{"compound": "FrPbBi", "space_group": "Imm2, No. 44", "method": "DFT (r2SCAN)", "calculated band gap [eV]": 0.68}
{"compound": "VCu2", "space_group": "P6/mmm", "system": "(10-10) surface, 7.2 Å film", "method": "hybrid DFT (HSE06)", "calculated band gap [eV]": 0.00}
{"compound": "ScAu5", "system": "(010) film, about 8 Å thick, with Cu for the outermost Au", "method": "hybrid DFT (HSE06)", "calculated band gap [eV]": 0.00}
{"compound": "Ta5RhPt4", "space_group": "P4/mmm, No. 123", "method": "hybrid DFT (HSE06)", "calculated band gap [eV]": 0.00}
{"compound": "Pd7In", "space_group": "I4/mmm, No. 139", "system": "(100) surface plane, 7.8 Å thick", "method": "vdW-DF-cx", "calculated band gap [eV]": 0.00}
{"compound": "Co2Ni2Cu", "space_group": "P-3m1, No. 164", "system": "(10-10) surface plane, 4.3 Å thick", "method": "DFT (r2SCAN)", "calculated band gap [eV]": 0.00}
{"compound": "Ta4Mn5NbNi2", "space_group": "C2/m, No. 12", "method": "DFT (r2SCAN)", "calculated band gap [eV]": 0.00}
{"compound": "ScAlGe", "space_group": "P4/nmm, No. 129", "method": "DFT (LDA)", "calculated band gap [eV]": 0.00}
{"compound": "CuGaGe", "space_group": "F-43m, No. 216", "system": "(110) surface plane, 6.1 Å thick", "method": "DFT-PBEsol", "calculated band gap [eV]": 0.00}
{"compound": "Nb8Ir", "space_group": "Fmmm, No. 69", "method": "HSEsol", "calculated band gap [eV]": 0.00}
{"compound": "Ca2MgO3", "space_group": "Immm", "system": "(001) surface, 9.8 Å film", "method": "r2SCAN+D3(BJ)", "calculated band gap [eV]": 2.44}
{"compound": "AgCdGaTe3", "space_group": "Cm, No. 8", "system": "(010) surface plane, 6.7 Å thick", "method": "HISS+SOC", "calculated band gap [eV]": 1.97}
{"compound": "Hf3S2SeTe3", "space_group": "R3, No. 146", "method": "HSEsol", "calculated band gap [eV]": 0.26}
{"compound": "zinc silicon diphosphide", "space_group": "Fdd2, No. 43", "method": "vdW-DF-cx", "calculated band gap [eV]": 1.31, "measured": "ZnSiP2 (chalcopyrite, I-42d): band gap 2.1 eV (earlier experiments on single crystals)"}
{"compound": "Ti2NbIn", "space_group": "Cmcm, No. 63", "system": "(001) surface plane, 9.4 Å thick", "method": "HSE12s", "calculated band gap [eV]": 0.00}
{"compound": "ScCuGe", "space_group": "P-62m, No. 189", "system": "(10-10) surface plane, 5.6 Å thick", "method": "DFT-PBEsol", "calculated band gap [eV]": 0.00}
{"compound": "Ag5Al3", "system": "(100) film, ~9 Å slab cut parallel to the {103} planes of the tetragonal parent structure", "method": "HSE12", "calculated band gap [eV]": 0.00}
{"compound": "CuAuAgIn2", "space_group": "P3m1", "method": "GAM", "calculated band gap [eV]": 0.00}
{"compound": "Pb4S3Se", "space_group": "P2_1/m, No. 11", "method": "MS2", "calculated band gap [eV]": 0.49}
{"compound": "MgAg2GeS4", "space_group": "I-4", "system": "(100) surface, 5.6 Å film", "method": "hybrid DFT (HSE06)", "calculated band gap [eV]": 2.82}
{"compound": "CePd2Al3In5", "space_group": "Cm, No. 8", "method": "HSE12s", "calculated band gap [eV]": 0.00}
{"compound": "LaTaO4", "space_group": "Cmc21", "method": "DFT-PBEsol", "calculated band gap [eV]": 3.32}
{"compound": "Hf3Si", "system": "(111) film, thickness of about 7 Å, with substitution of the outermost Hf by Nb", "method": "PBEsol+DMFT", "calculated band gap [eV]": 0.00}
{"compound": "Ba6Mg2In", "space_group": "Fmmm", "system": "(100) surface, 6.1 Å film", "method": "DFT (r2SCAN)", "calculated band gap [eV]": 0.00}
{"compound": "HfZrMoZn", "space_group": "F-43m, No. 216", "system": "(110) surface plane, 9.3 Å thick", "method": "optB86b-vdW", "calculated band gap [eV]": 0.00}
{"compound": "Ba4Cu8Te3Se5", "space_group": "Pm, No. 6", "method": "DFT-PBEsol", "calculated band gap [eV]": 0.46}
{"compound": "CrRh5", "space_group": "P-62m, No. 189", "system": "(10-10) surface plane, 8.0 Å thick", "method": "r2SCAN+rVV10", "calculated band gap [eV]": 0.00}
{"compound": "ZrV2", "space_group": "P6_3/mmc, No. 194", "system": "(10-10) surface plane, 4.5 Å thick", "method": "hybrid DFT (HSE06)", "calculated band gap [eV]": 0.00, "measured": "bulk ZrV2 (Fd-3m): band gap 0 eV (a metal, no gap)"}
{"compound": "BaSr2Pd", "space_group": "Cmcm, No. 63", "system": "(001) surface plane, 10.4 Å thick", "method": "HSE12s", "calculated band gap [eV]": 0.00}
{"compound": "TaMoFe4", "space_group": "P-3m1", "system": "(10-10) surface, 4.0 Å film", "method": "hybrid DFT (HSE06)", "calculated band gap [eV]": 0.00}
{"compound": "Ba2Sc2Au2Te5Se", "space_group": "Pm, No. 6", "method": "hybrid DFT (HSE06)", "calculated band gap [eV]": 0.73}
{"compound": "HfNbAg", "space_group": "P4/nmm", "system": "(001) surface, 9.6 Å film", "method": "hybrid DFT (HSE06)", "calculated band gap [eV]": 0.00}